Ag₆Ga [C2/m, No. 12] by r2SCAN+SOC -> calculated band gap E_g 0.00 eV
Rb2AuI [P4/mmm] by BEEF-vdW -> lowest zone-center optical phonon frequency (negative if imaginary) 32.08 cm⁻¹
Cu5Sn [C2] by GGA-PBEsol -> electronic density of states near the Fermi level (within about 0.2 eV) 0.287 states/eV per atom, direction-averaged ω_p 6.753 eV, ρ_0λ averaged over transport directions 9.818 10⁻¹⁶ Ω m²
vanadium ditelluride [P3̄m1, No. 164], +3.6% shear, axes [11̄00] and [0001] by DFT-LDA (remark: doubtful) -> total energy per atom referenced to zero strain 1.959 meV per atom, τ_shear 0.789 GPa
LiZnH₃ [R3̄c, No. 167] by vdW-DF2 -> polycrystalline transverse sound velocity 2.440 km s⁻¹, Θ_D (elastic) 366.7 K
Na₂InGaS₄ [I4̄, No. 82] by r2SCAN+D3(BJ) -> lowest zone-center optical phonon frequency (negative if imaginary) 90.10 cm⁻¹, mean clamped-ion dielectric constant 4.291, polarization-averaged long-wavelength refractive index 2.071, linear birefringence (e-ray index minus o-ray index) -0.006
L12 Fe3Pt [Pm-3m] by MEAM (force field) -> mean atomic volume 12.6 Å³/atom; vs experiment: volume 14.49 Å³/atom (diffraction)
Bi₂N [I4₁/amd, No. 141] by HSE -> mean atomic volume 21.1 Å³/atom
magnesium indium sulfide [P4̄2m, No. 111] by r²SCAN -> CBM effective mass 0.23 m0
Cd6TeSe5 [P31m] by PET-MAD-S 1.6 (machine-learned potential) -> polycrystalline transverse sound velocity 1.583 km s⁻¹, Θ_D (elastic) 171.1 K
KRbMg2Ag2Te4 [C222] by HSE -> mean atomic volume 32.0 Å³/atom
Ga5PBi3Sb [Imm2] by optPBE-vdW -> mean atomic volume 30.4 Å³/atom
Ti₅Re₃ [P4/mmm, No. 123] by PET-MAD-S 1.6 (machine-learned potential) -> mean atomic volume 15.7 Å³/atom
LiBa₂AgP₂ [P6̄m2, No. 187] by revM06 -> calculated direct band gap 2.523 eV
LuOs₂Al₂B [P4/mmm, No. 123] by GGA-PBEsol -> unit cell dimension a 4.167 Å
RhPt2Zn [Cmmm], -1.5% biaxial strain in the (001) plane by r2SCAN+SOC -> mean atomic volume 14.1 Å³/atom
Ag₂HgGeSe₂Te₂ [Fmm2, No. 42], -3% uniaxial strain parallel to [100] by GGA-PBEsol -> lowest zone-center optical phonon frequency (negative if imaginary) 15.10 cm⁻¹
V4AlMo3 [Fmmm] by HISS -> mean atomic volume 14.0 Å³/atom
Al₂ZrO₅ [Cmcm, No. 63], under biaxial strain of +1% in the (001) plane by r²SCAN -> longest O–X distance (X = first-shell neighbor) 2.211 Å, ε_zz (z normal to the (001) plane) -1.079 %
Ba₂SrZnS₄ [Cmmm, No. 65] by WC (remark: doubtful: it includes the strain energy of another functional's geometry) -> ΔE_f -1.54 eV per atom
Sc₂Ga₃N₅ [Imm2, No. 44] by r²SCAN -> ΔE_f -1.08 eV per atom
HfTi₂Pt₄Sb₄ [I4̄2m, No. 121] by r²SCAN -> mean atomic volume 21.9 Å³/atom
Ga₃P₂As [I4̄m2, No. 119] by DFT-LDA -> calculated direct band gap 1.351 eV
AgCu₈ [I4/mmm, No. 139], under biaxial strain of +0.8% in the (001) plane by EAM (force field) -> mean atomic volume 12.5 Å³/atom
Pb₃SiCl₂ [C2/m, No. 12] by PET-MAD-S 1.6 (machine-learned potential) -> highest zone-center phonon frequency of the computed cell 305.9 cm⁻¹
Ti₅In [P4/mmm, No. 123] by PET-MAD-S 1.6 (machine-learned potential) -> lowest zone-center optical phonon frequency (negative if imaginary) 103.1 cm⁻¹
sodium zinc arsenate [I4̄, No. 82], -2% uniaxial strain parallel to [100] by GGA-PBEsol -> total energy per atom referenced to zero strain 0.647 meV per atom, uniaxial normal stress (compression negative) -0.710 GPa
Zr₃TeSe₂ [R32, No. 155] by DFT-LDA (remark: doubtful: it includes the strain energy of another functional's geometry) -> excess enthalpy over a mechanical mixture of P6̄m2 ZrTe and P6̄m2 ZrSe 49.21 meV per atom
Sr₄PbTe₄Se [Cm, No. 8] by r²SCAN -> harmonic mean of the directional hole effective masses 0.330 m0, highest zone-center phonon frequency of the computed cell 136.7 cm⁻¹, excess enthalpy over a mechanical mixture of I4/m Sr₄PbSe₅ and I4/m Sr₄PbTe₅ 12.80 meV per atom
cesium hexabromotungstate(V) [R3̄m, No. 166], under biaxial strain of +4.5% in the (0001) plane by GGA-PBEsol -> electronic density of states near the Fermi level (within about 0.2 eV) 1.343 states/eV per atom, total energy per atom referenced to zero strain 6.859 meV per atom, average of the two in-plane principal stresses (tension taken as positive) 0.542 GPa
NbRuMo₂ [F4̄3m, No. 216] by PET-OMAD-S (machine-learned potential) -> bulk modulus B 249 GPa
Zr3Nb5Pd2 [Amm2] by r²SCAN -> ΔE_f -0.10 eV per atom